Within r²SCAN+D3(BJ), CCl2F2 in Fdd2 is found to have a volume of 19.5 Å³/atom.
Within DFT-r2SCAN, Sn3Ag6AuCu2 in C2/m is found to have a formation energy of 0.08 eV/atom.
SnHf2 in P6_3/mmc was studied in DFT-HSE06, where its calculated band gap equals 0.00 eV.
Within DFT-PBEsol, AgLaMg4 in P4/mmm is found to have a volume of 23.0 Å³/atom.
AlHf2 in I4/mcm was studied in WC, where its density of states within about 0.4 eV of the Fermi level equals 1.123 states/eV per atom.
Within DFT-HSE06, gadolinium orthoaluminate in R-3c is found to have a calculated band gap of 6.39 eV. In experiments on GdAlO3 (Pnma), the optical gap is 7.08 eV (host exciton energy).
InGaTe2 in P3m1 (-1.2% biaxial strain in the (0001) plane) was studied in PET-OMat-S+D3(BJ) (machine-learned potential) (remark: without LO-TO splitting), where its highest zone-center phonon equals 243 cm-1.
Mo4TaSc in F-43m was studied in PET-MAD-S 1.6 (machine-learned potential), where its volume equals 17.3 Å³/atom.
Rb2PdF3Cl in Amm2 was studied in DFT-PBEsol (remark: doubtful), where its hole mass (harmonic mean over directions) equals 1.979 m_e.
Rh2LaSi2N in I4/mmm was studied in HISS, where its lowest optical phonon at the zone centre (negative if imaginary) equals 111.8 cm⁻¹.
Within DFT-PBEsol, Al3Co2Sr in P6/mmm is found to have a formation energy of -0.26 eV/atom.
ZrRuIrSi2 in I-4m2 was studied in DFT-PBEsol, where its resistivity times mean free path, ρλ (in the basal plane) equals 16.39 10⁻¹⁶ Ω m², its resistivity times mean free path, ρλ (along c) equals 10.17 10⁻¹⁶ Ω m², its Poisson's ratio (Hill average) equals 0.297, its longitudinal speed of sound in a polycrystal equals 6.054 km/s, its transverse speed of sound in a polycrystal equals 3.255 km/s and its elastic Debye temperature equals 435.9 K.